Experiment gives CaTaO2N (perovskite, Pnma) a band gap of 2.4 eV. r²SCAN0 gives CaTaO2N in Pmc21 a computed band-gap energy of 3.71 eV.
In the lab, PtS2 (P-3m1) shows a band gap of 0.95 eV. an optimally tuned hybrid with spin-orbit coupling predicts that 1T-PtS$_{2}$ (structure relaxed with r2SCAN+rVV10) has a computed band-gap energy of 1.16 eV.
Experiment gives Ba2GaSe4 (P21/c) a band gap of 1.63 eV (UV/vis/NIR diffuse reflectance). HSE06 with spin-orbit coupling predicts that Ba$_{2}$GaSe$_{4}$ in P2$_{1}$/c (structure relaxed with r2SCAN+rVV10) has a computed band-gap energy of 1.89 eV.
Measurements on Rb4Ge(P2S6)2 (monoclinic) find a band gap of 3.0 eV. G₀W₀@HSE06 gives Rb4Ge(P2S6)2 in C2/c (on the r2SCAN+rVV10 structure) a computed band-gap energy of 4.21 eV.
When GaF3 (R-3c) is measured, the band gap is 9.6 eV (rhombohedral). PBE+D3 predicts that GaF$_{3}$ in R$\bar{3}$c has a computed band-gap energy of 4.88 eV.
As measured, InSb2Se4Br (C2/m) has a band gap of 1.35 eV (UV-vis diffuse reflectance). CAM-B3LYP gives InSb2Se4Br in C2/m (on the r2SCAN+rVV10 structure) a computed band-gap energy of 3.90 eV.
Experiment gives ZrO2 (P42/nmc) a band gap of 5.8 eV (tetragonal). r²SCAN0 gives t-ZrO$_{2}$ a computed band-gap energy of 6.92 eV.
As measured, Cs5P5Se12 (P-4) has an optical gap of 2.17 eV (approximate, absorption edge). LC-ωPBE gives Cs$_{5}$P$_{5}$Se$_{12}$ in P$\bar{4}$ (structure relaxed with r2SCAN+rVV10) a computed band-gap energy of 6.61 eV.
When Li2ZrO3 (C2/c) is measured, the smallest direct gap is 5.5 eV (powder, UV-vis diffuse reflectance). DFT (LDA) gives monoclinic Li2ZrO3 in C2/c a computed band-gap energy of 3.86 eV.
r²SCAN0 gives wolframite InTaO$_{4}$ a computed band-gap energy of 6.59 eV.
Experiment gives Ba2YInTe5 (Cmc21) a band gap of 1.36 eV (powder, diffuse reflectance). G₀W₀@r²SCAN, plus r²SCAN's shift by spin-orbit coupling gives Ba$_{2}$YInTe$_{5}$ in Cmc2$_{1}$ (structure relaxed with r2SCAN+rVV10) a computed band-gap energy of 1.57 eV.
Experiment gives CsDyCdSe3 (Cmcm) a band gap of 2.51 eV (single crystal, (001) face). HSE06+D3 gives CsDyCdSe$_{3}$ in Cmcm (remark: 4f levels left out) a computed band-gap energy of 3.03 eV.
Measurements on Cu2GeS3 (Cc) find a band gap of 1.65 eV (powder, 295 K, quantum-efficiency edge). HLE17 gives monoclinic Cu$_{2}$GeS$_{3}$ (single point on the r2SCAN geometry) a computed band-gap energy of 0.47 eV.
HISS predicts that Mg$_{2}$Pb in Fm$\bar{3}$m (single point on the r2SCAN geometry) has a computed band-gap energy of 0.40 eV.
r²SCANh gives antifluorite K$_{2}$S (structure relaxed with r2SCAN+rVV10) a computed band-gap energy of 3.36 eV.
When Ba4Ga4SnSe12 (P-421c) is measured, the band gap is 2.16 eV (tetragonal). HSEsol predicts that Ba$_{4}$Ga$_{4}$SnSe$_{12}$ in P$\bar{4}$2$_{1}$c has a computed band-gap energy of 2.41 eV.
HSE06+D3 predicts that phenakite-type Li$_{2}$BeF$_{4}$ has a computed band-gap energy of 10.13 eV.
Experiment gives Ba0.6Sr0.4TiO3 (alloy, Pm-3m) an optical gap of 3.1 eV (ceramic, UV-vis absorption). an optimally tuned hybrid with spin-orbit coupling predicts that Ba$_{3}$Sr$_{2}$Ti$_{5}$O$_{15}$ in C2/m (single point on the r2SCAN geometry) has a computed band-gap energy of 3.42 eV.
Experiment gives CuInTe2 (I-42d) a band gap of 0.96 eV (chalcopyrite, 300 K). HSE06, corrected for spin-orbit coupling gives CuInTe$_{2}$ in I$\bar{4}$2d a computed band-gap energy of 0.78 eV.
Measurements on NaGe3P3 (Pmc21) find an optical gap of 2.06 eV (at an unstated temperature, by diffuse reflectance). HSEsol gives NaGe$_{3}$P$_{3}$ in Pmc2$_{1}$ a computed band-gap energy of 1.75 eV.
Experiment gives TiOBr (Pmmn) a band gap of 1.65 eV. B3LYP predicts that TiOBr in Pmmn (on the r2SCAN+U+rVV10 structure) has a computed band-gap energy of 2.37 eV.
hybrid DFT (HSE06) predicts that Ba$_{3}$MgSb$_{2}$O$_{9}$ in P6$_{3}$/mmc has a computed band-gap energy of 4.93 eV.
In the lab, Cs2AgF4 (phase not stated) shows an optical gap of 2.2 eV (charge-transfer absorption, optical absorption). hybrid DFT (HSE06) gives Cs$_{2}$AgF$_{4}$ in Cmce (single point on the r2SCAN geometry) a computed band-gap energy of 2.44 eV.
HSE06+D3 predicts that Ba$_{2}$TiGe$_{2}$O$_{8}$ in Cmm2 has a computed band-gap energy of 5.70 eV.
Experiment gives GeS2 (amorphous, glass) an optical gap of 3.2 eV (approximate). hybrid DFT (HSE06) gives orthorhombic GeS2 in Fdd2 (remark: it relaxed far from the starting structure) a computed band-gap energy of 3.54 eV.
Experiment gives ZrSnS3 (Pnma) a band gap of 1.21 eV (powder, optical measurement). HSE06+D3 predicts that ZrSnS$_{3}$ in Pnma has a computed band-gap energy of 1.28 eV.
When AgFeSe2 (I-42d) is measured, the band gap is 0.23 eV (chalcopyrite). hybrid DFT (HSE06) predicts that chalcopyrite AgFeSe$_{2}$ (single point on the r2SCAN geometry) has a computed band-gap energy of 1.70 eV.
Experiment gives CdSnP2 (I-42d) a band gap of 1.2 eV. G₀W₀@PBE predicts that chalcopyrite CdSnP2 in I-42d (on the r2SCAN+rVV10 structure) has a computed band-gap energy of 0.93 eV.
As measured, NbI5 (phase not stated) has a band gap of 1.0 eV. LC-ωPBE predicts that NbI$_{5}$ in P$\bar{1}$ (structure relaxed with r2SCAN+rVV10) has a computed band-gap energy of 5.57 eV.
Experiment gives YbSe (Fm-3m) an optical gap of 1.5 eV (optical absorption). rev-vdW-DF2 gives rock-salt YbSe in Fm-3m a computed band-gap energy of 0.00 eV.
In experiments on Sr2YNbO6 (P21/c), the band gap is 3.9 eV (powder, diffuse reflectance). hybrid DFT (HSE06) predicts that monoclinic double perovskite Sr$_{2}$YNbO$_{6}$ has a computed band-gap energy of 4.94 eV.
Experiment gives FeTe2 (Pnnm) a band gap of 0.35 eV (electrical transport). PBEsol with its own U and V predicts that marcasite FeTe$_{2}$ in Pnnm (single point on the r2SCAN geometry) has a computed band-gap energy of 0.42 eV.